| Compound | Symmetry | Case | Functional | Remark | V/N [Å³/atom] | lab value |
|---|---|---|---|---|---|---|
| barium indate | Ima2, orthorhombic | +2% uniaxial strain along [010] | PBEsol | - | 16.9 | unstrained Ba2In2O5 (Ima2): volume = 16.97 Å³/atom (diffraction) |
| MnCu₂NiTe₄ | P-42m, tetragonal | - | r2SCAN | - | 24.5 | - |
| Ag₂Ta₂Se₅S | Cm, monoclinic | -2% uniaxial strain along [010] | r2SCAN | - | 20.8 | - |
| MgLa₃O | Pm-3m, cubic | at 0.5 GPa | PBEsol | - | 25.5 | - |
| Ag5Cu4 | I4/mmm | - | PET-OMat-S (machine-learned potential) | - | 15.1 | - |
| C6H10S2 | P21/c | +0.75% biaxial strain in the (001) plane | rVV10 | - | 10.6 | - |
| rock-salt indium arsenide | Fm-3m, cubic | at 2 GPa | PBEsol | - | 22.0 | InAs (F-43m) at ambient pressure: volume = 27.79 Å³/atom (diffraction) |
| Cr | Pm-3n | - | MACE-MPA-0 (machine-learned potential) | - | 11.9 | Cr (Im-3m): volume = 11.99 Å³/atom (diffraction) |
| BaAg₂Ge₂ | I4/mmm, tetragonal | +0.8% uniaxial strain along [100] | PBEsol | - | 22.2 | unstrained BaAg2Ge2 (I4/mmm): volume = 22.42 Å³/atom (diffraction) |
| boron monoselenide | P6₃/mmc, hexagonal | - | rev-vdW-DF2 | - | 13.4 | - |
| Cu₂PbS₂Te | Imm2, orthorhombic | - | MACE-MPA-0 (machine-learned potential) | doubtful: it relaxed to a cell whose proportions differ from the given one's by over 8% | 24.2 | - |
| HfZr₂Pt₄Sb₄ | I-42m, tetragonal | - | PET-OMAD-S (machine-learned potential) | - | 22.7 | - |